First-principles data

crystal; symmetry; system; method; computed direct gap E_g,dir [eV]; experimental value
rhombohedral Al₂O₃; R3m; under uniaxial strain of +1.5% in the [112̄0] direction; PBE; 3.945; unstrained Al2O3 (α, R-3c): band gap 8.8 eV (direct)
monoclinic Sc₂Ti₂O₇; C2/m; (010) plane strained biaxially by +1.5%, remaining dimensions unchanged; r²SCAN; 4.275; -
monoclinic NaAgIn₂S₄; C2/m; under 1 GPa pressure; HSE06@PBE; 2.086; -
orthorhombic Li₃TaO₄; Pmn2₁; -; HSE06; 7.247; Li3TaO4 (alloy, Fm-3m): smallest direct gap 4.95 eV (diffuse reflectance)
trigonal Cd₂Mg₆S₅Se₃; P3m1; (0001) plane strained biaxially by +3%, remaining dimensions unchanged; PBE0@PBE; 2.932; -
InAl3P4; Amm2; on the lattice of InAl3As4; r²SCAN+rVV10; 1.784; -
KLaSn2O6; P4/mmm; +2.4% biaxial strain in the (001) plane; HSE06@PBE; 3.341; -
orthorhombic MgCdZn₂O₄; Amm2; (001) plane strained biaxially by +2.4%, remaining dimensions unchanged; HSE06@PBE; 2.194; -
rhombohedral H₂SnMoO₆; R3̄; -; HSE06@PBE; 3.591; -
rhombohedral Bi₂Sb₂S₃Se₃; R3m; under uniaxial strain of +1% in the [11̄00] direction; r²SCAN+D3(BJ); 0.489; -
BaAg2O2; I41/amd; +1% biaxial strain in the (110) plane; PBE; 1.804; -
tetragonal Y₃Si₆N₁₁; P4bm; under 6 GPa pressure; HSE06@PBE; 4.564; -
orthorhombic Ta₃VO₁₀; Amm2; (001) in-plane biaxial strain of -0.8%; PBEsol; 2.087; -
CdI2-type MgBr₂; -; -; PBE+D3(BJ); 4.369; band gap 8.2 eV
cubic diamond (C); -; -; HSEsol; 6.983; smallest direct gap 7.3 eV (ultraviolet reflectance with Kramers-Kronig analysis)
Mg2SnSiO6; R3; -; PBEsol0; 5.822; -